Calculated properties

Calculations on the (110) surface of Ta2NbRu2Cu in P4mm (8.5 Å film) with DFT (LDA) (remark: doubtful: it includes the strain energy of another functional's geometry) yield a surface energy of 2.63 J/m².

With PBE0-1/3, we obtain for Mg2ZnHgSSe3 in Pm (remark: doubtful: it includes the strain energy of another functional's geometry) an energy of mixing from Mg3HgSSe3 and Zn3HgSSe3 in the Pm structure of -8.330 meV/atom.

With DFT-r2SCAN, we obtain for the (101̄0) facet of LaVN₂ in P3₁21, no. 152 (film 11.2 angstroms in thickness) a magnetic moment of 0.30 μB per atom.

With r2SCAN-L, we obtain for Fe₁₁Ge₅ in Pm3̄m, no. 221 a density of states within about 0.4 eV of the Fermi level of 0.844 states/eV per atom, a spin polarisation near the Fermi level of -36.21 % and a largest spin moment on one atom of 2.644 μB.

Calculations on the (110) facet of RhInBi in F4̄3m, no. 216 (film 16.0 angstroms in thickness) with r2SCAN+SOC yield a work function of 4.36 eV.

With HISS, we obtain for LiSb3O4Cl2 in Amm2 a calculated band gap of 3.40 eV.

Calculations on a slab cut parallel to the (001) plane of Cr₃Co (approx. thickness: 8 Å, orientation: {110} (parent cubic basis), substitution: Fe for outermost Co) with PBEsol+DMFT yield a largest lasting moment of a d shell in the paramagnet of 1.198 μB, a largest instantaneous moment of a d shell of 2.489 μB and a mass enhancement of the quasiparticles of 1.999.

Calculations on a Ge substitutional on C (Ge_{C}) (4-fold site) in monoclinic CaC₂-III (sublattice concentration 1/48) with DFT-r2SCAN yield a substitution energy of 2.61 eV.

Calculations on the (010) facet of ZrPt₆Zn₅ in Cmmm, no. 65 (film 18.0 angstroms in thickness) with DFT-r2SCAN yield a work function of 4.74 eV.

Calculations on Ga substituting for Sn (site 1 of 2) in Sn2PtS3Se3 in P3m1 (12.5% Ga) with DD-RSH-CAM yield a calculated gap between filled and empty levels of 0.000 eV.

With DFT-r2SCAN, we obtain for ordered Sn₀.₂Ge₀.₈ in I4₁/a, no. 88 a formation energy of 0.02 eV per atom.

Calculations on the (100) facet of HfGeS in P4/nmm, no. 129 (film 5.4 angstroms in thickness) with DFT-r2SCAN yield a density of states within about 0.2 eV of the Fermi level of 0.603 states/eV per atom.

With PBEsol+SOC, we obtain for pyrochlore Gd₂Sn₂O₇ (remark: doubtful) a largest spin moment on one atom of 6.741 μB and a largest orbital moment on one atom, in size of 0.017 μB. Experimentally, it has an ordered moment of 6 μB (pyrochlore, for Gd, 0.1 K, powder neutron diffraction).

Calculations on the (010) surface of CuNbO3 in P-1 (18.0 Å film) with BEEF-vdW yield an ionization energy of 5.54 eV.

With MS1, we obtain for the (100) facet of MgPbSe₂ in C2/m, no. 12 (film 16.2 angstroms in thickness) an ionization energy of 4.36 eV.

Calculations on a Sc substitutional on Zr (Sc_{Zr}) (site 1 of 2) in Zr₂Pt₂Se₇Te in P3m1, no. 156 (sublattice concentration 1/6) with OFR2 yield a density of states within about 0.4 eV of the Fermi level of 0.167 states/eV per atom.

Calculations on Pb₄Cd₂Sn₂AsTe₇ in P1, no. 1 (dopants on nearby sites) with MACE-MPA-0 (machine-learned potential) (remark: doubtful: the cells may differ in a second way, such as a distortion that only some of them made, so their differences needn't come from the stated change) yield an interaction energy of the pair (negative for attraction) of 0.153 eV.

With WC, we obtain for a Zr substitutional on Ti (Zr_{Ti}) in TiRuAl₂ in F4̄3m, no. 216 (sublattice concentration 1/16) (remark: doubtful: it includes the strain energy of another functional's geometry) a substitution energy of 0.28 eV.

With GW (G0W0 from r2SCAN), we obtain for Y₂VO₅ in C2/c, no. 15 (remark: doubtful) a calculated widest gap near the Fermi level of 3.092 eV.

With DFT (LDA), we obtain for the (0001) surface of Mg3YSc3 in P63/m (7.8 Å film) a density of states within about 0.2 eV of the Fermi level of 1.904 states/eV per atom.

With DFT-r2SCAN, we obtain for the (100) surface of Ta2WMo6 in C2/m (12.2 Å film) a mean distance to the nearest neighbour of 2.643 Å, a distance between the film's outermost nuclei of 11.09 Å and a shortest distance between two atoms of 2.506 Å.

Calculations on Hg2MnTcF12 in C2/m with BEEF-vdW yield a density of states within about 0.4 eV of the Fermi level of 0.531 states/eV per atom, a spin polarisation near the Fermi level of -1.70 % and a largest spin moment on one atom of 2.734 μB.

With HSE03, we obtain for Ti₄GaC₃ in P6₃/mmc, no. 194 a density of states within about 0.4 eV of the Fermi level of 0.206 states/eV per atom.

Calculations on CuNb2Se6 in C2/m with vdW-DF-cx (remark: doubtful: it includes the strain energy of another functional's geometry) yield a formation energy of -0.59 eV per atom.